DFT results

ZrPdTe₄ (space group P2/m, #10)
functional: r²SCAN+rVV10
volume per atom: 28.4 Å³/atom

SnGaLiO₄ (space group P4₁22, #91)
functional: r²SCAN+rVV10
volume per atom: 10.7 Å³/atom

ZnW₉C₈ (space group P6̄m2, #187)
functional: r²SCAN
volume per atom: 11.0 Å³/atom

AlAcF₆ (space group R3̄, #148)
functional: r²SCAN+rVV10
volume per atom: 11.9 Å³/atom

Na4MgHgF8 (space group P-1)
functional: r²SCAN+rVV10
volume per atom: 13.4 Å³/atom

Al₃Mo (space group P6₃/mmc, #194)
functional: r²SCAN
volume per atom: 16.6 Å³/atom
experiment: Al3Mo (Cm): volume 15.11 Å³/atom (diffraction)

ordered Rb₀.₅K₀.₅I (space group Fm3̄m, #225)
functional: r²SCAN+rVV10
volume per atom: 40.0 Å³/atom

PbNa₂F₆ (space group P3̄1m, #162)
functional: r²SCAN+rVV10
volume per atom: 13.9 Å³/atom

Ti2ON2 (space group Iba2)
functional: r²SCAN
volume per atom: 10.5 Å³/atom

CaYSi2 (space group Pmmn)
functional: r²SCAN
volume per atom: 22.6 Å³/atom

Ag₂PdLu (space group P4/mmm, #123)
functional: GGA-PBEsol
volume per atom: 18.0 Å³/atom

RhLaGe (space group P2₁3, #198)
functional: r²SCAN
volume per atom: 22.7 Å³/atom